DFT results

compound  space group  system  lab value  method  remark  result
HgZnS₂  P3m1  -  -  PBE+D3(BJ)  -  mh* (harmonic average over directions) 0.199 m0; isotropic shear modulus μ (Hill approximation) 20.83 GPa; E_VRH 56.32 GPa; elastic tensor component C11 86.05 GPa; elastic tensor component C12 48.76 GPa
Hf₂TiNbN₄  Cmmm  -  -  SevenNet-0 (machine-learned potential)  -  softest optical mode frequency at q = 0 (negative if unstable) -80.51 1/cm
half-Heusler MnPtSb  -  -  -  DFT-PBE  -  softest optical mode frequency at q = 0 (negative if unstable) 161.0 1/cm
vanadium oxymonochloride  -  two-dimensional crystal, +2.4% biaxial strain in its plane  -  DFT (LDA)  -  net spin moment 0.7 μ_B/atom
CoTiF₆  P4/mmm  P4/mmm order with 67% unlike pairs  -  DFT-PBEsol  -  largest atomic spin magnetic moment 2.554 μ_B; ΔE relative to the Fm3̄m configuration 22.39 meV atom⁻¹
manganese diboride  P6/mmm  +0.75% biaxial strain in the (0001) plane  unstrained MnB2 (P6/mmm): ordered moment = 2.6 μB (for Mn, 77 K)  DFT-PBEsol  -  density of states N(E) averaged over approximately EF ± 0.4 eV 0.267 states/eV per atom; largest atomic spin magnetic moment 2.150 μ_B; elastic strain energy 1.240 meV atom⁻¹; mean in-plane stress σ∥ (positive = tensile) 4.655 GPa
GeBi₂Te₄  -  two-dimensional crystal, +4% biaxial strain in its plane  -  r2SCAN+SOC  doubtful  WF 5.4 eV
ditantalum pentoxide  C2/m  started as C2/m  Ta2O5 (phase not stated): formation enthalpy = -2040 kJ/mol (298 K)  DFT-PBE  doubtful: it includes the strain energy of another functional's geometry  formation energy from the elements -2.9 eV atom⁻¹
BaCaMg₄As₄  P2/m  -2.4% biaxial strain in the (001) plane, other dimensions held  -  PET-OMAD-S (machine-learned potential)  -  elastic strain energy 10.82 meV atom⁻¹; mean in-plane stress σ∥ (positive = tensile) -3.082 GPa
Pb₃In₂O₅F₂  I4/mmm  -  -  HSE03  -  computed Eg (direct) 2.991 eV
TiSi  Cmmm  +2% biaxial strain in the (100) plane  -  DFT-PBEsol  -  cell volume per atom 14 A^3/atom
Ir4C  Pm-3m  -  -  DFT-PBE  -  formation energy from the elements 0.6 eV atom⁻¹
CoNiSi₄  R3̄m  -0.8% biaxial strain in the (11-20) plane  -  GFN1-xTB (tight binding)  -  elastic strain energy 0.959 meV atom⁻¹; mean in-plane stress σ∥ (positive = tensile) -1.387 GPa
thallium lead triiodide  Pm3̄m  -  -  DFT-PBE  doubtful  average ε∞ 5.992; orientationally averaged refractive index in the long-wavelength limit 2.448
NaCl-type hafnium(IV) carbide  -  -  -  SevenNet-l3i5 (machine-learned potential)  -  cell volume per atom 13 A^3/atom
rock-salt NaBr  Fm-3m  +2.4% biaxial strain in the (001) plane  -  PBE+D3(BJ)  -  elastic strain energy 4.726 meV atom⁻¹; mean in-plane stress σ∥ (positive = tensile) 1.171 GPa
rutile titanium(IV) oxide  -  -1.5% biaxial strain in the (001) plane  unstrained TiO2 (rutile, P42/mnm): smallest direct gap = 3.2 eV  PBE0  -  computed Eg (direct) 4.029 eV
ScInN2  P3m1  at 5 GPa  -  DFT-PBE  -  computed electronic band gap 1.5 eV
MnNi3O4  P2/m  +1% biaxial strain in the (001) plane  -  DFT-PBEsol  -  density of states N(E) averaged over approximately EF ± 0.4 eV 0.414 states/eV per atom; elastic strain energy 1.750 meV atom⁻¹; mean in-plane stress σ∥ (positive = tensile) 3.109 GPa
Sc₂RuFeO₆  R3  -  -  WC  -  density of states N(E) averaged over approximately EF ± 0.2 eV 0.514 states/eV per atom; electron spin polarization in an energy window around EF 57.97 %; largest atomic spin magnetic moment 3.561 μ_B
CoPt₃Ni₂  C2/m  +0.75% biaxial strain in the (001) plane  -  EAM (force field)  -  elastic strain energy 0.961 meV atom⁻¹; mean in-plane stress σ∥ (positive = tensile) 1.625 GPa
Ga₅AlAs₆  Cm  -  -  vdW-DF-cx  -  electron effective mass m* 0.04 m0
tungsten(IV) sulfide  P6₃/mmc  +3% biaxial strain in the (0001) plane  -  PET-MAD-S 1.6+D3(BJ) (machine-learned potential)  -  elastic strain energy 32.99 meV atom⁻¹; mean in-plane stress σ∥ (positive = tensile) 9.464 GPa
ScInAlN3  P3m1  -4.5% uniaxial strain along [1-100]  -  PET-OMAD-S (machine-learned potential)  -  cell volume per atom 10 A^3/atom
iridium monosilicide  P2₁3  -  IrSi (Pnma): volume = 13.99 Å³/atom (diffraction)  DFT (r2SCAN)  -  cell volume per atom 13 A^3/atom
Mo₂SSeTe₂  P3m1  -  -  rev-vdW-DF2  -  formation energy from the elements -0.5 eV atom⁻¹
Zr₂N₂O  I4/mmm  -  -  MACE-MPA-0 (machine-learned potential)  -  bulk modulus B0 131 GPa
RuPdNiSi6  P3m1  -  -  DFT (LDA)  -  cell volume per atom 14 A^3/atom
ZrSi₂CGe₂  P3m1  -  -  DFT-PBEsol  -  formation energy from the elements 0.1 eV atom⁻¹
GdGa₃O₆  Cm  +2.4% biaxial strain in the (001) plane  -  MACE-MPA-0+D3(BJ) (machine-learned potential)  -  elastic strain energy 10.13 meV atom⁻¹; mean in-plane stress σ∥ (positive = tensile) 5.404 GPa
mu-Ta₇Fe₆  -  -  -  DFT-PBEsol  -  density of states N(E) averaged over approximately EF ± 0.4 eV 1.072 states/eV per atom; electron spin polarization in an energy window around EF -12.07 %; largest atomic spin magnetic moment 1.191 μ_B
Li₂VNbO₆  P4/m  on the lattice of Li2TaNbO6  -  DFT-PBEsol  -  computed electronic band gap 0.6 eV